Computed values

PBEsol predicts that SnGe7 [P-43m] has an energy of formation of 0.03 eV/atom.
SevenNet-l3i5 (machine-learned potential) predicts that AuMnP [P-62m] (remark: doubtful: it relaxed to a cell whose proportions differ from the given one's by over 8%; without LO-TO splitting) has a top optical phonon of 342 cm-1.
PBEsol predicts that AgCo2Cu3Sn2 [R3m] has a density of states within about 0.2 eV of the Fermi level of 0.588 states/eV per atom, a spin polarisation near the Fermi level of -28.46 % and a largest spin moment on one atom of 0.802 μB.
LDA gives Ag5HgO6Sb [P-31c] (-2.4% isotropic strain within the (11-20) plane) a theoretical band gap of 0.00 eV.
PET-OMat-S (machine-learned potential) predicts that Cu2AuIn2 [P3m1] has a lowest optical phonon at the zone centre (negative if imaginary) of 51.40 cm⁻¹.
PET-MAD-S 1.6 (machine-learned potential) gives GaSb [P6/mmm] a volume of 24.1 Å³/atom.
PET-OMAD-S (machine-learned potential) gives ordered Sn0.5Ge0.5Si2N4 [Pm] an elastic Debye temperature of 627.8 K.
LAK gives O6RuSr2Ta [P4/mmm] a net moment of 0.10 μB/atom.
GFN1-xTB (tight binding) predicts that ordered Ga0.4Al0.6P0.4As0.6 [R3m] has a bulk modulus of 65 GPa.
B3LYP predicts that BiCuOSe [P4/nmm] has a theoretical smallest direct gap of 1.616 eV.
LDA gives wurtzite cadmium sulfide a volume of 24.4 Å³/atom. In the lab, CdS (P63mc) shows a volume of 25.12 Å³/atom (diffraction).
r²SCAN+D3(BJ) gives ordered Sr0.5Ba0.5TiO3 [P4/mmm] (-1% isotropic strain within the (001) plane) a hole mass (harmonic mean over directions) of 1.168 m_e, an energy relative to the unstrained cell of 3.013 meV/atom and a mean in-plane stress, positive in tension of -4.038 GPa.
PBEsol predicts that Ge2PbSi [R3m] has a volume of 26.0 Å³/atom.
PET-MAD-S 1.6 (machine-learned potential) predicts that ordered Sn0.2Si0.8C [I-4m2] has a lowest optical phonon at the zone centre (negative if imaginary) of 141.4 cm⁻¹.
optB88-vdW gives Co3Cu3Sn2 [R-3m] (remark: doubtful: it includes the strain energy of another functional's geometry) an energy of formation of 0.20 eV/atom.
rigid-ion Morse (force field) predicts that scandium aluminate [P4/mbm] has an elastic Debye temperature of 820.9 K.